Calculated properties

[r2SCAN+rVV10] InGaS2 (space group P63mc): stiffness matrix element C13 = 11.37 GPa, stiffness matrix element C33 = 37.42 GPa, stiffness matrix element C44 = 10.21 GPa
[PBE0@PBE] silicon dioxide (space group P6_222, hexagonal): theoretical band gap Eg = 8.14 eV [lab value: SiO2 (amorphous): band gap 8.9 eV (approximate)]
[PET-OMat-S (machine-learned potential)] Lu3Pt2CoBi3 (space group Imm2, orthorhombic): Voigt–Reuss–Hill shear modulus = 48.63 GPa, isotropic Young's modulus in the Voigt–Reuss–Hill (VRH) scheme = 123.0 GPa
[PET-OMat-S (machine-learned potential)] CrFeGe (space group P-62m, hexagonal) (remark: doubtful: it relaxed to a cell whose proportions differ from the given one's by over 8%; without LO-TO splitting): highest optical phonon frequency at Γ = 345 cm⁻¹
[DFT (PBEsol)] InAlN2 (space group P3m1, trigonal), uniaxial strain ε = +0.5% along [0001]: theoretical smallest direct gap = 0.891 eV [lab value: Al0.5In0.5N (alloy, wurtzite, P63mc): optical gap 2.56 eV (film, sputtered on sapphire, degenerate n-type 10^20-10^21 cm-3, Burstein-Moss shifted)]
[DFT-LDA] MnGeO4 (space group Cmmm, orthorhombic), at the lattice parameters of MnSnO4 (remark: doubtful): density of states N(E) averaged over approximately EF ± 0.2 eV = 0.073 states/eV per atom, spin polarisation in the vicinity of the Fermi level = 69.55 %
[DFT (PBE)] VCl3, sheet (remark: not the ground state): largest atomic spin magnetic moment = 1.677 Bohr magnetons
[r2SCAN meta-GGA] MnRu3 (space group P4/mmm) (remark: doubtful): net magnetic moment μ = 0.00 μB per atom
[DFT (PBE)] RuPt2Ni (space group P4/mmm, tetragonal), uniaxial strain ε = -3.6% along [110]: density of states N(E) averaged over approximately EF ± 0.2 eV = 1.567 states/eV per atom, energy difference ΔE with respect to the unstrained lattice = 24.02 meV/atom, stress along the uniaxial loading direction (positive for tension) = -16.07 GPa
[r2SCAN meta-GGA] spinel germanium(IV) nitride: average volume per atom = 10.0 Å3/atom
[PBE+D3(BJ)+U] 6H-zinc(II) sulfide, -4.5% biaxial (0001) strain at constant perpendicular cell length: CBM effective mass = 0.20 m_e [lab value: unstrained ZnS (phase not stated): electron mass 0.28 m_e (at Γ)]
[DFT-LDA] Ag3Co3Sn2 (space group R3m, rhombohedral), spin-polarized, FM: net magnetic moment μ = 0.29 μB per atom
[PET-OMat-S (machine-learned potential)] ReMoO6 (space group P4/mmm): wavenumber of the lowest-lying optical phonon at the Brillouin zone centre (negative if imaginary) = -79.18 cm⁻¹
[PBE+D3(BJ)] NbMo3S7Se (space group P3m1, trigonal), -0.5% equibiaxial strain in (0001): theoretical band gap Eg = 0.00 eV
[DFT (PBE)] calcite-type VBO3 (space group R-3c): incompressibility = 188 GPa
[HSE06@PBE] ferroelectric LiTaO3 (space group R3c), -0.75% uniaxial strain along [11-20]: theoretical smallest direct gap = 5.644 eV [lab value: unstrained LiTaO3 (R3c): smallest direct gap 4.9 eV (298 K)]
[PBE+D3(BJ)] W3MoSe8 (space group P-6m2, hexagonal): average volume per atom = 19.8 Å3/atom
[HSE06 hybrid DFT] Ta3NbO10 (space group Amm2): theoretical band gap Eg = 4.21 eV
[DFT-LDA] WMo4 (space group I4/m, tetragonal), +1.5% biaxial (100) strain at constant perpendicular cell length: density of states N(E) averaged over approximately EF ± 0.2 eV = 0.583 states/eV per atom, energy difference ΔE with respect to the unstrained lattice = 13.04 meV/atom, mean biaxial stress (tension positive) = 9.724 GPa
[DFT (PBEsol)] indium sesquioxide (space group C2/m, monoclinic), uniaxial strain ε = -0.5% along [001]: first-shell In bond distance (max.) = 2.299 angstrom, average transverse strain = 0.187 %
[DFT-LDA] GeWO5 (space group I4mm, tetragonal): CBM effective mass = 1.05 m_e
[DFT (PBEsol)] Pb2GeSn (space group P-4m2, tetragonal): wavenumber of the lowest-lying optical phonon at the Brillouin zone centre (negative if imaginary) = 20.31 cm⁻¹
[DFT (PBE)] Sr2HfTaO6 (space group C2/m, monoclinic): enthalpy of formation = -3.12 eV/atom
[DFT (PBE)] Sr3Fe4Pb4 (space group Immm, orthorhombic): average volume per atom = 25.7 Å3/atom
[PET-MAD-S 1.6+D3(BJ) (machine-learned potential)] Zn3P2 (space group Ia-3), +1% biaxial strain in the (001) plane: energy difference ΔE with respect to the unstrained lattice = 1.171 meV/atom, mean biaxial stress (tension positive) = 1.062 GPa
[RPBE] MgZnO2 (space group Cm, monoclinic), Cm ordering, 56% unlike pairs: average volume per atom = 12.8 Å3/atom
[rev-vdW-DF2] Sc2Ge2Te5 (space group P-3m1), -1.2% biaxial strain in the (0001) plane: lattice constant a = 4.119 angstrom, length of lattice vector c = 17.20 angstrom, density ρ = 5.735 g/cm3, mean nearest-neighbour distance = 2.905 angstrom, d_min(Te–first shell) = 2.834 angstrom, first-shell Te bond distance (max.) = 3.052 angstrom
[DFT (PBEsol)] InGa4P2Sb3 (space group R3m, rhombohedral), +0.75% equibiaxial strain in (0001): out-of-plane strain ε⊥ for the (0001) orientation = -0.365 %
[DFT (PBEsol)] ScYAl2O6 (space group P-3m1, trigonal), -0.8% equibiaxial strain in (11-20): CBM effective mass = 0.43 m_e
[DFT (PBEsol)] rock-salt chromium mononitride (remark: not the ground state): density of states N(E) averaged over approximately EF ± 0.2 eV = 1.169 states/eV per atom, mean Fermi speed = 2.487 10⁵ m/s, largest atomic spin magnetic moment = 1.849 Bohr magnetons [lab value: ordered moment 2.4 μB (for Cr, in the orthorhombic phase below the Néel point, by neutron diffraction)]
[PET-OMat-S (machine-learned potential)] Ga4PAs2Sb (space group Pm, monoclinic): average volume per atom = 24.6 Å3/atom
[DFT (PBE)] MnB2 (space group P6/mmm), -3.6% biaxial strain in the (11-20) plane (remark: not the ground state; without LO-TO splitting): highest optical phonon frequency at Γ = 959 cm⁻¹